DFT results

## gallium [Cmce, no. 64], (010) slab, d_slab = 15.5 Å
MS2 results
calculated band gap: 0.00 eV
experiment: bulk Ga (Cmce): band gap 0 eV (a metal, no gap)